First-principles data

PbSnSeTe (R3m), under an applied pressure of 3 GPa by DFT-PBEsol -> lattice constant a 4.305 Å, length of lattice vector c 21.04 Å, ρ_calc 7.856 g/cm³, average nearest-neighbor distance 2.991 Å, shortest Pb nearest-neighbour distance 3.018 Å, largest Pb–ligand distance in the first coordination shell 3.142 Å
Al4P3As (Amm2), in the Al4P3Sb lattice by DFT-PBE -> effective mass of electrons 0.32 m_e
NbTaMo2Si4 (Pmmm) by DFT-PBE -> density of electronic states g(E) within roughly 0.2 eV on either side of the Fermi level 0.592 states/eV per atom
Al2SbAs (F-43m) by DFT-PBEsol -> formation enthalpy -0.23 eV per atom
GaAlN2 (P3m1), P3m1 order with 50% unlike pairs by SevenNet-0 (machine-learned potential) -> total energy with respect to the P3m1 configuration with 25% unlike-atom pairs 1.010 meV atom⁻¹
BiAlSe3 (R3c) by r²SCAN+D3(BJ) (remark: doubtful: it includes the strain energy of another functional's geometry) -> formation enthalpy -0.60 eV per atom
Mo3TaS6Se2 (P3m1), (0001)-plane biaxial strain: -1.5% by PBE+D3(BJ) -> mean atomic volume 17.8 Å^3/atom
SrLi3AuSb2 (R3m) by MACE-MPA-0 (machine-learned potential) (remark: without LO-TO splitting) -> maximum zone-center phonon frequency (no LO-TO splitting) 368 cm^-1
marcasite-type RuSb2 by mBJ -> computed band-gap energy 0.18 eV; vs measured: band gap 0.29 eV (marcasite, single crystal, electrical resistivity)
Cu2ZnSnO4 (P4mm), under an applied pressure of 4.5 GPa by r²SCAN+D3(BJ) -> change in cell volume -10.77 %
cubic BaTiO3 (Pm-3m), (001)-plane biaxial strain: -0.8% by DFT (LDA) -> ΔE vs. the undeformed cell 2.126 meV atom⁻¹, average of the two in-plane principal stresses (tension taken as positive) -3.250 GPa
rock salt TiN (Fm-3m), +0.75% axial strain in the [111] direction by revPBE -> density of electronic states g(E) within roughly 0.2 eV on either side of the Fermi level 0.410 states/eV per atom, mean Fermi speed 7.179 10⁵ m/s
Be3Cd2Zn2Se7 (R3m) by MACE-MPA-0+D3(BJ) (machine-learned potential) -> mean atomic volume 21.7 Å^3/atom
GeSi3 (R3m), (0001)-plane biaxial strain: +1.2% by GFN1-xTB (tight binding) -> mean atomic volume 22.9 Å^3/atom
CuGaO2 (R3m) by DFT-PBEsol -> mean atomic volume 11.8 Å^3/atom; vs measured: CuGaO2 (R-3m): volume 11.32 Å³/atom (diffraction)
SnGeSb4Se8, sheet by DFT (r2SCAN) (remark: doubtful) -> ionization energy 5.81 eV
GeSe (P6_3mc) by rev-vdW-DF2 -> mean atomic volume 28.6 Å^3/atom; vs measured: GeSe (Pnma): volume 22.91 Å³/atom (diffraction)
Ni2Cu3Al (Pm), (001)-plane biaxial strain: +1.2% by PET-OMat-S (machine-learned potential) -> mean atomic volume 12.0 Å^3/atom
Sr2PbNbO6 (P4/mmm) by r²SCAN+rVV10 -> mean atomic volume 14.6 Å^3/atom
GaAlAsSb (R3m), (10-10)-plane biaxial strain: +1% by DFT-PBE -> mean atomic volume 27.3 Å^3/atom
CsFeS2 (Immm) by MACE-MPA-0 (machine-learned potential) -> mean atomic volume 27.0 Å^3/atom; vs measured: volume 28.79 Å³/atom (diffraction)
CoAl (P3m1) by EAM (force field) (remark: doubtful: it relaxed to a cell whose proportions differ from the given one's by over 8%) -> mean atomic volume 13.7 Å^3/atom
FeCoPt2 (Cmmm) by DFT-PBEsol -> mean atomic volume 13.2 Å^3/atom
MgZn2O3 (Cm) by DFT (LDA) -> computed lowest direct bandgap 1.565 eV; vs measured: MgZn2O3 (alloy, P63mc): band gap 3.99 eV (film, optical transmission)